Simulation summary

Within HSE12s, Ta4AgAu (P1) (remark: doubtful: it includes the strain energy of another functional's geometry) is found to have an enthalpy of mixing ΔH_mix from the C2/m end members Ta2Au and Ta2Ag of 0.239 meV per atom. CoMnS3 (P21/m) was studied in r²SCAN (remark: doubtful), where its average volume per atom equals 16.3 Å³/atom. Within HSE, TmH3 (P63/mmc) is found to have a density of electronic states g(E) within roughly 0.2 eV on either side of the Fermi level of 0.015 states/eV per atom and a highest spin magnetic moment among all atomic sites of 1.953 Bohr magnetons. In5Cl3I2 (C2/m) was studied in MACE-MPA-0 (machine-learned potential), where its ΔE_f equals -0.78 eV/atom. Mg3Cd5S8 (R3m) was studied in r²SCAN, where its a-axis length equals 4.100 Å and its c lattice constant equals 80.31 Å. The (11-20) surface plane of TiPd4Al3 (R-3m) (4.3 Å thick film) was studied in MACE-MPA-0 (machine-learned potential), where its γ_surf equals 1.27 J m⁻². The (10-10) surface plane of Mg3Pt2PdGa3 (P-62m) (6.0 Å thick film) was studied in GGA-PBEsol (remark: doubtful), where its workfunction equals 3.96 eV. A neutral vanadium vacancy (Vac_{V}) in Hf4VC5 (I4/mmm) (50 atoms/cell) was studied in GGA-PBEsol, where its density of electronic states g(E) within roughly 0.4 eV on either side of the Fermi level equals 0.212 states/eV per atom. Within GGA-PBEsol, the (110) surface plane of Bi3Te2Se2 (C2/m) (8.3 Å thick film) is found to have a workfunction of 4.39 eV. BaPt2Zn2 (I4/mmm) was studied in MACE-MPA-0 (machine-learned potential), where its ΔE_f equals -0.64 eV/atom. Within GGA-PBEsol, Mg4Si4SeO11 (P1) (middle pair) is found to have a pairwise interaction energy ΔE_int (positive = repulsive) of -3.222 eV. GaAl2PSb2 (Cm) was studied in PET-OMAD-S+D3(BJ) (machine-learned potential), where its B_0 equals 64 GPa. Cu2Pd8Pt (C2/m) was studied in GGA-PBEsol, where its average volume per atom equals 14.0 Å³/atom. Within HSE, Ba2LaNbO6 (C2/m) is found to have a theoretical largest eigenvalue gap in the neighborhood of the Fermi level of 4.580 eV and a theoretical energy of the lowest unoccupied state relative to the highest occupied state of 4.580 eV. Li2PbGeS2Se2 (P2) was studied in DD-RSH-CAM, where its theoretical E_gap equals 2.77 eV. Within HSEsol, Mg6S4TeSe (P1) is found to have a conduction-band effective mass of 0.24 m₀. Bi2Te3 (Cm) was studied in optB86b-vdW, where its average volume per atom equals 35.1 Å³/atom. Experiment gives Bi2Te3 (R-3m) a volume of 33.87 Å³/atom (diffraction). Within r²SCAN, N substituting for C (next to 3 Hf and 3 V) in Hf2VC3 (P-3m1) (1 in 12) is found to have an a-axis length of 3.174 Å, a c lattice constant of 7.706 Å, an average nearest-neighbor distance at the 6-coordinate dopant site of 2.238 Å and a lattice volume change on a per-atom basis of -0.294 %. Within HSE, a neutral Sn-on-Si antisite (site 5 of 5) in SnSi11 (C222) (24-atom cell) is found to have a theoretical largest eigenvalue gap in the neighborhood of the Fermi level of 0.818 eV and a theoretical energy of the lowest unoccupied state relative to the highest occupied state of 0.818 eV. Within HSE, the (001) surface plane of BaTiS4 (C2/c) (8.3 Å thick film) is found to have an ionization energy of 5.73 eV. Sn4Se3STe4 (Cm) was studied in MACE-MPA-0 (machine-learned potential) (remark: doubtful: it includes the strain energy of another functional's geometry), where its enthalpy of mixing ΔH_mix from the P21/m end members SnSTe and SnSeTe equals 2.219 meV per atom. The (10-10) surface plane of VIrGa (P-62m) (6.2 Å thick film) was studied in GGA-PBEsol, where its workfunction equals 4.71 eV. The (100) surface plane of Pt5Zn2Al (Pbam) (8.1 Å thick film) was studied in r²SCAN+SOC, where its theoretical E_gap equals 0.00 eV. A silicon substitutional on indium (Si_{In}) (site 1 of 2) in In4GaAl3Sb8 (R3m) (1 of 8 replaced) was studied in PET-MAD-S 1.6 (machine-learned potential), where its substitution energy E_sub equals 1.01 eV. The neutral nitrogen interstitial (N_{i}) in Ni7Sn (Fm-3m) (32 atoms/cell) was studied in DFT-LDA, where its density of electronic states g(E) within roughly 0.4 eV on either side of the Fermi level equals 1.382 states/eV per atom, its spin polarization P close to the Fermi level equals -19.40 %, its net spin magnetisation per cell equals 5.439 Bohr magnetons and its highest spin magnetic moment among all atomic sites equals 0.449 Bohr magnetons. A two-dimensional structure of Ta2MoS5Se (Cm) (2 layers thick) was studied in r²SCAN+D3(BJ) (remark: doubtful), where its workfunction equals 5.99 eV. Within optB88-vdW, a neutral phosphorus vacancy (V_{P}) (next to 2 Ga and 2 In) in In6Ga2P3As5 (P1) (supercell size: 32 atoms, reference: pure elements) (remark: doubtful: it includes the strain energy of another functional's geometry) is found to have a defect formation energy of 2.23 eV. A neutral tellurium vacancy (V_{Te}) (site 2 of 2) in Hf3PtS4Te4 (P2/m) (24 atoms/cell) was studied in OFR2, where its density of electronic states g(E) within roughly 0.4 eV on either side of the Fermi level equals 0.373 states/eV per atom. A platinum substitutional on nickel (Pt_{Ni}) in HfCoNiSi3 (R3m) (1 of 4 replaced) was studied in AM05 (remark: doubtful: the average over energy may be far from the value at the Fermi level itself, and can even change the other way), where its density of electronic states g(E) within roughly 0.4 eV on either side of the Fermi level equals 0.405 states/eV per atom. MgAg2Cu (I4/mmm) was studied in PET-MAD-S 1.6 (machine-learned potential) (remark: without LO-TO splitting), where its ω_max(Γ) equals 259 cm⁻¹. Within r²SCAN, the (010) surface plane of CsVSSe2 (P-1) (13.1 Å thick film) is found to have a highest spin magnetic moment among all atomic sites of 1.443 Bohr magnetons. Within GGA-PBEsol, a phosphorus substitutional on nitrogen (P_{N}) (site 3 of 8) in InAlN2 (Pm) (1 of 16 replaced) is found to have a theoretical largest eigenvalue gap in the neighborhood of the Fermi level of 1.018 eV and a theoretical energy of the lowest unoccupied state relative to the highest occupied state of 1.018 eV. As measured, Al0.5In0.5N (alloy, wurtzite, P63mc) has an optical gap of 2.56 eV (film, sputtered on sapphire, degenerate n-type 10^20-10^21 cm-3, Burstein-Moss shifted).